DFT results

| compound | space group | case | functional | result | measured |
|---|---|---|---|---|---|
| NaInI2O6 | Pc | -0.75% biaxial strain in the (001) plane | PBEsol | lattice constant a 5.917 Å; lattice constant b 11.15 Å; lattice constant c 8.750 Å; density 3.809 g/cm³; mean distance to the nearest neighbour 1.921 Å; shortest distance from In to its first shell of neighbours 1.938 Å | - |
| ordered Cd0.5Zn0.5Te | R3m, #160 | -4.5% (0001) biaxial strain | PBEsol | lattice constant a 4.222 Å; lattice constant c 22.53 Å; density 6.202 g/cm³; mean distance to the nearest neighbour 2.635 Å; shortest distance from Zn to its first shell of neighbours 2.602 Å; longest distance from Zn to its first shell of neighbours 2.603 Å | - |
| Au1 Cu1 In8 Mn2 | P422, #89 | ε_[110] = -2%, uniaxial | PBE | lattice constant a 6.717 Å; lattice constant c 5.646 Å; density 8.405 g/cm³; mean distance to the nearest neighbour 2.821 Å; shortest distance from Mn to its first shell of neighbours 2.823 Å; longest distance from Mn to its first shell of neighbours 2.928 Å | - |
| tricalcium diphosphide | P-3m1, #164 | ε_[11-20] = +1%, uniaxial | PBEsol | lattice constant a 4.738 Å; lattice constant c 6.447 Å; density 2.408 g/cm³; mean distance to the nearest neighbour 2.868 Å; shortest distance from Ca to its first shell of neighbours 2.816 Å; longest distance from Ca to its first shell of neighbours 3.446 Å | unstrained Ca3P2 (tetragonal): density = 2.51 g/cm³ (288 K) |
| berndtite (tin(IV) sulfide) | P-3m1, #164 | - | PBE+D3(BJ) | lattice constant a 3.665 Å; lattice constant c 5.802 Å; density 4.498 g/cm³; mean distance to the nearest neighbour 2.580 Å | a = 3.64 Å (hP3), density = 4.5 g/cm³ (berndtite, synthetic) |
| Al4 As1 P2 Sb1 | Cm, #8 | ε_[010] = -3%, uniaxial | PBE | lattice constant a 13.52 Å; lattice constant b 3.936 Å; lattice constant c 7.091 Å; density 3.270 g/cm³; mean distance to the nearest neighbour 2.426 Å; shortest distance from Sb to its first shell of neighbours 2.587 Å | - |
| tetragonal NbRu | - | under 5 GPa pressure | PBEsol | lattice constant a 3.009 Å; lattice constant c 3.345 Å; density 10.63 g/cm³; mean distance to the nearest neighbour 2.707 Å; shortest distance from Ru to its first shell of neighbours 2.707 Å; longest distance from Ru to its first shell of neighbours 3.345 Å | NbRu (β' martensite, tetragonal, P4/mmm) at ambient pressure: a = 3.11 Å (intermediate-temperature phase) |
| F10 In1 Mn2 Rb1 | Pmma, #51 | - | PBE+U | lattice constant a 7.736 Å; lattice constant b 7.525 Å; lattice constant c 6.819 Å | - |
| Ni1 Sc1 | Pm-3m, #221 | - | r²SCAN | lattice constant a 3.151 Å; density 5.504 g/cm³; mean distance to the nearest neighbour 2.728 Å; shortest distance from Sc to its first shell of neighbours 2.728 Å; longest distance from Sc to its first shell of neighbours 2.728 Å | a = 3.171 Å (diffraction) |
| ordered PbS0.5Se0.5 | Amm2, #38 | - | rev-vdW-DF2 | lattice constant a 4.385 Å; lattice constant b 4.217 Å; lattice constant c 11.85 Å; density 7.961 g/cm³; mean distance to the nearest neighbour 2.775 Å | - |
| rhombohedral GaLaO3 | R-3c, #167 | -1.2% (0001) biaxial strain | PBE | lattice constant a 5.528 Å; lattice constant c 13.57 Å; density 7.121 g/cm³; mean distance to the nearest neighbour 2.071 Å; shortest distance from La to its first shell of neighbours 2.400 Å; longest distance from La to its first shell of neighbours 2.400 Å | unstrained GaLaO3 (high-temperature, LaAlO3 type, R-3c): a = 5.579, c = 13.54 Å (high-temperature phase, hexagonal axes); unstrained GaLaO3 (perovskite, Pnma): density = 7.208 g/cm³ (from unit-cell volume) |
| Au1 Pt1 | R-3m, #166 | - | LDA | lattice constant a 2.788 Å; lattice constant c 13.90 Å; density 20.87 g/cm³; mean distance to the nearest neighbour 2.788 Å; shortest distance from Au to another atom 2.788 Å | - |
| strontium tin oxide | Imma, #74 | -1.5% (001) biaxial strain | PBEsol | lattice constant a 5.632 Å; lattice constant b 7.935 Å; lattice constant c 5.833 Å; density 6.481 g/cm³; mean distance to the nearest neighbour 2.135 Å; shortest distance from Sr to its first shell of neighbours 2.473 Å | unstrained SrSnO3 (perovskite, Pnma): density = 6.434 g/cm³ (from unit-cell volume) |
| Ba1 O6 Pb1 Ti2 | P4/mmm, #123 | -1% (110) biaxial strain | PBE | lattice constant a 3.993 Å; lattice constant c 7.906 Å; density 7.066 g/cm³; mean distance to the nearest neighbour 2.142 Å; shortest distance from Ti to its first shell of neighbours 1.948 Å; longest distance from Ti to its first shell of neighbours 2.005 Å | - |
| B6 Co20 W3 | Fm-3m, #225 | - | PBE | lattice constant a 10.48 Å | - |
| carbon dioxide | P6222, #180 | under 6 GPa pressure | PBE | lattice constant a 4.246 Å; lattice constant c 4.635 Å; density 3.030 g/cm³; mean distance to the nearest neighbour 1.388 Å; mean distance from the C site to its 4 nearest neighbours 1.388 Å | CO2 (solid, Pa-3) at ambient pressure: density = 1.563 g/cm³ (dry ice) |
| polar orthorhombic zirconium oxide | - | ε_[001] = +0.75%, uniaxial | PBE | lattice constant a 5.317 Å; lattice constant b 5.088 Å; lattice constant c 5.167 Å; density 5.855 g/cm³; mean distance to the nearest neighbour 2.076 Å; shortest distance from Zr to its first shell of neighbours 2.045 Å | ZrO2 (Pca21): a = 5.26, b = 5.068, c = 5.077 Å (diffraction, on the paper's own axes); unstrained ZrO2 (phase not stated): density = 6.1 g/cm³ (ceramic, hot isostatically pressed) |
| Mo1 S3 Se1 W1 | P3m1, #156 | - | PBE+D3(BJ) | lattice constant a 3.182 Å; lattice constant c 12.24 Å; density 7.039 g/cm³; mean distance to the nearest neighbour 2.426 Å; shortest distance from S to its first shell of neighbours 2.406 Å; longest distance from S to its first shell of neighbours 2.407 Å | - |
| chromium metal | Im-3m, #229 | under 6 GPa pressure | PBEsol | lattice constant a 2.797 Å; density 7.892 g/cm³; mean distance to the nearest neighbour 2.422 Å; shortest distance from Cr to its first shell of neighbours 2.422 Å; longest distance from Cr to its first shell of neighbours 2.422 Å; change in volume -2.005 % | Cr (Im-3m) at ambient pressure: a = 2.885 Å (293 K, X-ray diffraction), density = 7.1 g/cm³ (given as specific gravity) |
| Ti2Sn2S5Te3 | Pm | -2.4% biaxial strain in the (001) plane | PBE+D3(BJ) | lattice constant a 6.334 Å; lattice constant b 3.535 Å; lattice constant c 12.35 Å; density 5.263 g/cm³; mean distance to the nearest neighbour 2.538 Å; shortest distance from Ti to its first shell of neighbours 2.356 Å | - |
| ordered W0.5Mo0.5N | P3m1, #156 | - | PBE | lattice constant a 2.939 Å; lattice constant c 6.355 Å; density 10.75 g/cm³; mean distance to the nearest neighbour 1.994 Å; shortest distance from Mo to its first shell of neighbours 2.003 Å; longest distance from Mo to its first shell of neighbours 2.059 Å | - |
| NiAg2Al3 | P4/mmm | - | PBE | lattice constant a 2.954 Å; lattice constant c 10.38 Å; density 6.515 g/cm³; mean distance to the nearest neighbour 2.662 Å; shortest distance from Al to its first shell of neighbours 2.507 Å; longest distance from Al to its first shell of neighbours 2.954 Å | - |
| Sc4CoP | P4/mcc | - | PBE | lattice constant a 6.371 Å; lattice constant c 5.614 Å | - |
| germanium(IV) sulfide | P42/nmc, #137 | - | PBE+D3(BJ) | lattice constant a 3.483 Å; lattice constant c 10.81 Å; density 3.464 g/cm³; mean distance to the nearest neighbour 2.248 Å; shortest distance from Ge to another atom 2.248 Å | a = 3.469, c = 10.975 Å (powder, Rietveld refinement); GeS2 (phase not stated): density = 2.942 g/cm³ |
| silicon dioxide | C2221, #20 | ε_[001] = +2%, uniaxial | r²SCAN | lattice constant a 4.981 Å; lattice constant b 8.786 Å; lattice constant c 8.370 Å; density 2.179 g/cm³; mean distance to the nearest neighbour 1.608 Å; shortest distance from O to its first shell of neighbours 1.605 Å | SiO2 (C2221): a = 5.034, b = 8.755, c = 8.212 Å (diffraction, on the paper's own axes); unstrained SiO2 (α-tridymite, C2221): density = 2.26 g/cm³ |
| Ba1 Cr2 Mo2 O11 | R-3m, #166 | - | PBE+U | lattice constant a 5.553 Å; lattice constant c 28.13 Å | - |
| Ag3 In1 O2 | Cmme, #67 | - | r²SCAN | lattice constant a 6.181 Å; lattice constant b 8.019 Å; lattice constant c 8.958 Å; density 7.037 g/cm³; mean distance to the nearest neighbour 2.110 Å; shortest distance from Ag to its first shell of neighbours 2.067 Å | - |
| Si5 Sn1 | P3m1, #156 | +1% (0001) biaxial strain | PBE | lattice constant a 4.042 Å; lattice constant c 9.809 Å; density 3.101 g/cm³; mean distance to the nearest neighbour 2.407 Å; shortest distance from Sn to its first shell of neighbours 2.539 Å; longest distance from Sn to its first shell of neighbours 2.621 Å | - |
| In2GaAl3As6 | Cm | - | PBE | lattice constant a 18.11 Å; lattice constant b 4.158 Å; lattice constant c 8.324 Å; density 4.517 g/cm³; mean distance to the nearest neighbour 2.511 Å; β of the conventional cell 103.3 ° | - |
| Sr2PdO3 | Immm | - | PBE | lattice constant a 3.586 Å; lattice constant b 4.032 Å; lattice constant c 12.89 Å; density 5.876 g/cm³; mean distance to the nearest neighbour 2.189 Å; shortest distance from O to its first shell of neighbours 2.016 Å | a = 3.534, b = 3.982, c = 12.841 Å (single crystal, 296 K, single-crystal X-ray diffraction, on the paper's own axes), density = 6.06 g/cm³ (X-ray density, X-ray powder diffraction) |
| W3ZrS4Se4 | P-6m2 | +1.2% biaxial strain in the (0001) plane | PBE+D3(BJ) | lattice constant a 3.317 Å; lattice constant c 24.91 Å; density 7.602 g/cm³; mean distance to the nearest neighbour 2.518 Å; shortest distance from W to its first shell of neighbours 2.445 Å; longest distance from W to its first shell of neighbours 2.542 Å | - |
| Al1 As1 Ga1 Sb1 | P3m1, #156 | - | PBEsol | lattice constant a 4.159 Å; lattice constant c 6.865 Å; density 4.738 g/cm³; mean distance to the nearest neighbour 2.510 Å | - |